formula  space group  system  method  remark  result  experiment
TaVCSi  R3m  at 10 GPa  GGA-PBE  -  density of states within about 0.2 eV of the Fermi energy 0.894 states/eV per atom; avg. Fermi velocity v$_F$ 3.464 10⁵ m/s  -
hcp La  P63/mmc  +1.6% biaxial strain in the (0001) plane  TPSS  -  density of states within about 0.2 eV of the Fermi energy 2.005 states/eV per atom; avg. Fermi velocity v$_F$ 3.376 10⁵ m/s  -
ReAsF  P-6m2  at p = 0.5 GPa  PBE+D3(BJ)  -  relative volume variation -0.639 %  -
Cr4Ir7Ge6  Im-3m  -  GGA-PBE  -  lattice constant a 8.047 Å  -
Na$_6$S$_5$O  P31m  -  CHGNet 0.3.0 (machine-learned potential)  doubtful: it relaxed to a cell whose proportions differ from the given one's by over 8%  cell volume per atom 21.5 Å3/atom  -
potassium lanthanum tin oxide KLaSn$_2$O$_6$  P4/mmm  -1% isotropic strain within the (110) plane  r²SCAN+rVV10  -  average electron effective mass 0.25 m_0  -
cobalt nickel boride CoNi$_3$B$_2$  C2  -  MACE-MPA-0 (machine-learned potential)  -  formation enthalpy -0.27 eV per atom  -
SiSn  P63mc  -  GGA-PBEsol  -  Voigt–Reuss–Hill shear modulus 37.65 GPa; polycrystalline Young's modulus (Hill) 93.87 GPa; ΔE relative to P3m1 31.76 meV/atom; polycrystalline Poisson's ratio ν (Hill average) 0.247; H$_V$ (empirical estimate) 5.685 GPa; longitudinal wave speed c$_L$ in a polycrystal 4.973 km s⁻¹  -
zinc-blende SiGe  F-43m  -  GGA-PBEsol  -  cell volume per atom 21.2 Å3/atom  -
thallium neodymium telluride TlNdTe$_2$  R-3m  in the unit cell of CsNdTe$_2$  WC  -  theoretical bandgap 0.00 eV  -
indium aluminum arsenide In$_2$AlAs$_3$  Cc  -  MACE-MPA-0 (machine-learned potential)  -  energy relative to the ordered Imm2 structure -1.708 meV/atom  -
GeSi$_3$  P3m1  +1% isotropic strain within the (10-10) plane  GFN1-xTB (tight binding)  -  cell volume per atom 22.9 Å3/atom  -
hexagonal close-packed Re  -  +0.75% isotropic strain within the (0001) plane  LDA  -  cell volume per atom 14.4 Å3/atom  unstrained Re (P63/mmc): volume 14.71 Å³/atom (diffraction)
Ta3PdSi4  Pm  -  MACE-MPA-0 (machine-learned potential)  doubtful: it relaxed to a cell whose proportions differ from the given one's by over 8%  cell volume per atom 15.1 Å3/atom  -
Ti$_4$In$_2$BO  P-3m1  -  MACE-MPA-0 (machine-learned potential)  without LO-TO splitting  ω$_{max}$(Γ) 451 cm^-1  -
WCo2Al  Fm-3m  spins ferromagnetic  GGA-PBEsol  doubtful  density of states within about 0.4 eV of the Fermi energy 0.919 states/eV per atom; spin polarization around the Fermi energy -24.01 %  -